Task: estimate the HSE06@PBE result for the (001) surface of diamond cubic Si in Fd-3m (9.5 Å film, hydrogen-capped).
Answer: theoretical smallest direct gap 1.958 eV
In experiments on bulk Si (Fd-3m), the smallest direct gap is 3.4 eV (298 K, at Γ).

Q: What does LDA give for the (11-20) surface of InBAs2 in R3m (5.7 Å film)?
A: The CBM depth below vacuum is 4.09 eV.

Task: estimate the PET-OMAD-S (machine-learned potential) result for rhombohedral SnPbO2 in R3m.
Answer: V/N 18.1 Å³ per atom

Task: estimate the revPBE result for tetragonal AlCoRhTi in P4mm.
Answer: theoretical VBM–CBM gap 0.00 eV

Q: What does SevenNet-0 (machine-learned potential) give for the (001) surface of α-PbO2-type GeO2 in Pbcn (9.6 Å film)?
A: The surface energy is 1.00 J/m2.

Q: What does SCAN give for cubic Ge5C3 in P-43m?
A: The formation energy per atom is 0.61 eV per atom.

Task: estimate the PET-OMat-S (machine-learned potential) result for monoclinic Ni2Mo2Fe in C2/m (remark: not the ground state).
Answer: V/N 12.8 Å³ per atom

Q: What does r²SCAN give for orthorhombic Cu5Pt2NiCo4 in Pmm2?
A: The net spin moment is 0.75 μB per atom.

Q: What does HSE give for the neutral V_{H} defect (site 3 of 3) in monoclinic Ba2H6CoO6 in P2_1/c (30-atom cell)?
A: The theoretical ε(lowest unoccupied) − ε(highest occupied) is 3.175 eV, the total spin magnetic moment of the cell is 5 Bohr magnetons and the largest on-site spin moment is 2.837 Bohr magnetons.

Task: estimate the GGA-PBEsol result for the (110) surface of MoGeSi in I4mm (11.5 Å film).
Answer: surface energy 2.20 J/m2

Task: estimate the GGA-PBEsol result for orthorhombic CuAgO4 in Imma.
Answer: lattice constant a 5.477 Å, cell length b 6.066 Å, c-axis lattice parameter 9.192 Å, ρ 5.121 g/cc, average distance from each atom to its closest neighbor 1.929 Å and shortest interatomic distance 1.862 Å

Q: What does GGA-PBEsol give for the Zn_{Na} defect in rhombohedral NaTlF2 in R-3m (1 in 7) (remark: doubtful)?
A: The substitutional energy is 2.01 eV.

Q: What does PET-OMat-S (machine-learned potential) give for hexagonal Re2Ti in P6_3/mmc?
A: The bulk modulus B_0 is 259 GPa.

Q: What does GGA-PBE give for the neutral V_{S} defect in trigonal ordered HfS0.5SeTe0.5 in P3m1 (24-atom cell) (remark: doubtful)?
A: The density of states within about 0.4 eV of the Fermi energy is 0.379 states/eV per atom.

Task: estimate the LDA+U result for tetragonal ordered PbHf0.25Zr0.25Ti0.5O3 in I4mm.
Answer: V/N 13.0 Å³ per atom

Task: estimate the optB88-vdW result for the (001) cubic Ta2C surface in Fd-3m (4.4 Å film).
Answer: density of states within about 0.2 eV of the Fermi energy 0.654 states/eV per atom

Q: What does GGA-PBEsol give for the (101) tetragonal BiThSe surface in P4/nmm (11.6 Å film)?
A: The theoretical VBM–CBM gap is 0.00 eV.

Task: estimate the revPBE+D3 result for the neutral V_{Si} defect in hexagonal SiO2 in P6_322 (36-atom cell).
Answer: total spin magnetic moment of the cell 4 Bohr magnetons and largest on-site spin moment 0.559 Bohr magnetons

Q: What does RPBE+D3 give for the (11-20) rhombohedral BeK4PAs surface in R3m (11.3 Å film)?
A: The ionisation energy is 2.59 eV.

Task: estimate the LDA result for 3R-NbS2 in R3m (remark: doubtful: it includes the strain energy of another functional's geometry).
Answer: formation energy per atom -1.24 eV per atom
As measured, NbS2 (phase not stated) has a formation enthalpy of -356 kJ/mol (298.15 K).

Task: estimate the HSE result for rhombohedral InAlO3 in R32.
Answer: theoretical widest DOS gap near the Fermi level E_F 4.202 eV and theoretical ε(lowest unoccupied) − ε(highest occupied) 4.202 eV

Q: What does optB88-vdW give for the (100) tetragonal Al2InP3 surface in I-4m2 (5.9 Å film)?
A: The ionisation energy is 5.73 eV.

Task: estimate the LDA result for the neutral V_{Bi} defect in rhombohedral BiKS2 in R-3m (28-atom cell, from the pure elements) (remark: doubtful: it includes the strain energy of another functional's geometry).
Answer: defect formation energy 4.97 eV

Task: estimate the revPBE result for the (010) monoclinic ordered In0.75Al0.25P surface in Cm (4.1 Å film).
Answer: theoretical VBM–CBM gap 2.06 eV
Measurements on In0.75Al0.25P (alloy, P63mc) find a band gap of 2.05 eV (nanostructure, 300 K, cathodoluminescence).